Q: What does PET-OMat-S (machine-learned potential) give for ordered In0.75Ga0.25As0.25Sb0.75 in #160?
A: The polycrystalline shear modulus in the Voigt-Reuss-Hill approximation is 19.72 GPa, the aggregate Young's modulus Y (VRH) is 50.69 GPa, the elastic constant C11 is 70.03 GPa, the elastic constant C12 is 26.77 GPa, the elastic constant C13 is 21.15 GPa and the elastic constant C33 is 75.48 GPa.

Q: What does MACE-MPA-0 (machine-learned potential) give for PbGe3 in R-3m?
A: The polycrystalline shear modulus in the Voigt-Reuss-Hill approximation is 17.07 GPa, the aggregate Young's modulus Y (VRH) is 45.71 GPa, the elastic constant C11 is 79.69 GPa, the elastic constant C12 is 36.06 GPa, the elastic constant C13 is 29.52 GPa and the elastic constant C33 is 77.03 GPa.

Task: estimate the PET-OMAD-S (machine-learned potential) result for VRu2Zn in #123.
Answer: polycrystalline shear modulus in the Voigt-Reuss-Hill approximation 94.72 GPa, aggregate Young's modulus Y (VRH) 249.6 GPa, elastic constant C11 368.0 GPa, elastic constant C12 172.4 GPa, elastic constant C13 169.5 GPa and elastic constant C33 301.6 GPa

Task: estimate the PBEsol result for K2N3Br in P4/mbm.
Answer: polycrystalline shear modulus in the Voigt-Reuss-Hill approximation 11.34 GPa, aggregate Young's modulus Y (VRH) 28.63 GPa, elastic constant C11 39.88 GPa, elastic constant C12 18.39 GPa and elastic constant C13 7.34 GPa

Q: What does PET-OMat-S (machine-learned potential) give for Ba3WO6 in R-3?
A: The polycrystalline shear modulus in the Voigt-Reuss-Hill approximation is 25.64 GPa, the aggregate Young's modulus Y (VRH) is 69.54 GPa, the elastic constant C11 is 124.2 GPa, the elastic constant C12 is 59.58 GPa, the elastic constant C13 is 61.77 GPa and the elastic constant C33 is 110.9 GPa.

Q: What does PBEsol give for ordered Hg0.25Cd0.75Se0.5Te0.5 in #35?
A: The polycrystalline shear modulus in the Voigt-Reuss-Hill approximation is 14.02 GPa, the aggregate Young's modulus Y (VRH) is 38.16 GPa, the Hill-averaged Poisson ratio is 0.361, the isotropic aggregate V_P is 3.200 km s⁻¹, the transverse sound velocity v_t of the polycrystalline aggregate is 1.490 km s⁻¹ and the Debye temperature from elastic constants is 158.6 K.

Task: estimate the MACE-MPA-0 (machine-learned potential) result for Ga3AlN3P in #156.
Answer: polycrystalline shear modulus in the Voigt-Reuss-Hill approximation 64.66 GPa, aggregate Young's modulus Y (VRH) 163.8 GPa, elastic constant C11 199.0 GPa, elastic constant C12 69.52 GPa, elastic constant C13 68.58 GPa and elastic constant C33 244.5 GPa

Q: What does SOGGA give for K5PS in #123?
A: The polycrystalline shear modulus in the Voigt-Reuss-Hill approximation is 11.54 GPa, the aggregate Young's modulus Y (VRH) is 28.66 GPa, the elastic constant C11 is 37.58 GPa, the elastic constant C12 is 6.11 GPa and the elastic constant C13 is 13.01 GPa.

Task: estimate the PET-OMAD-S (machine-learned potential) result for rock-salt lithium bromide.
Answer: polycrystalline shear modulus in the Voigt-Reuss-Hill approximation 19.05 GPa, aggregate Young's modulus Y (VRH) 47.11 GPa, elastic constant C11 53.89 GPa, elastic constant C12 17.79 GPa, elastic constant C44 19.74 GPa and Hill-averaged Poisson ratio 0.237
In the lab, LiBr (Fm-3m) shows a shear modulus of 15.06 GPa (rock salt, 295 K, Hill average of single-crystal elastic constants, ultrasonic pulse), a Young's modulus of 37.67 GPa (NaCl structure, polycrystal, 298 K, Voigt-Reuss-Hill average of single-crystal constants, from single-crystal elastic constants), a C11 of 39.4 GPa (rocksalt), a C12 of 18.8 GPa (single crystal, 298 K), a C44 of 19.1 GPa (rock salt, single crystal) and a Poisson's ratio of 0.267 (single crystal, 300 K).

Task: estimate the MACE-MPA-0 (machine-learned potential) result for NaGaSe2O8 in #12.
Answer: polycrystalline shear modulus in the Voigt-Reuss-Hill approximation 22.41 GPa, aggregate Young's modulus Y (VRH) 55.42 GPa, Hill-averaged Poisson ratio 0.237, isotropic aggregate V_P 4.240 km s⁻¹, transverse sound velocity v_t of the polycrystalline aggregate 2.490 km s⁻¹ and Debye temperature from elastic constants 337.0 K

Q: What does MACE-MPA-0 (machine-learned potential) give for Rb2Cs2OBr2 in I4/mmm?
A: The polycrystalline shear modulus in the Voigt-Reuss-Hill approximation is 5.91 GPa, the aggregate Young's modulus Y (VRH) is 15.42 GPa, the elastic constant C11 is 27.14 GPa, the elastic constant C12 is 4.57 GPa, the elastic constant C13 is 6.27 GPa and the elastic constant C33 is 29.85 GPa.

Task: estimate the PBEsol result for MgBePb2P2As2 in P1.
Answer: polycrystalline shear modulus in the Voigt-Reuss-Hill approximation 26.11 GPa, aggregate Young's modulus Y (VRH) 67.78 GPa, frequency of the highest optical mode at Γ in the computed cell 557.6 1/cm, Hill-averaged Poisson ratio 0.298, isotropic aggregate V_P 4.025 km s⁻¹ and transverse sound velocity v_t of the polycrystalline aggregate 2.159 km s⁻¹